Simulation summary

SiGe4C in P3m1, #156 by PET-MAD-S 1.6 (machine-learned potential) (remark: without LO-TO splitting) => highest phonon wavenumber at q = 0 (without LO–TO splitting) 639 1/cm
La2AuGe in Amm2, #38 by HISS (remark: without LO-TO splitting) => highest phonon wavenumber at q = 0 (without LO–TO splitting) 148 1/cm
MgSnN2 in I-42d, #122 by PBEsol+D3(BJ) => computed bandgap energy 1.1 eV; vs expt.: MgSnN2 (alloy, Fm-3m): band gap 2.3 eV
NbZn3Pt4 in I4/mmm, #139 by r²SCAN+SOC => D(E) averaged from about 0.4 eV below to about 0.4 eV above E_F 0.554 states/eV per atom, ΔH_mix relative to NbPt (P4/mmm) and ZnPt (P4/mmm) 144.8 meV per atom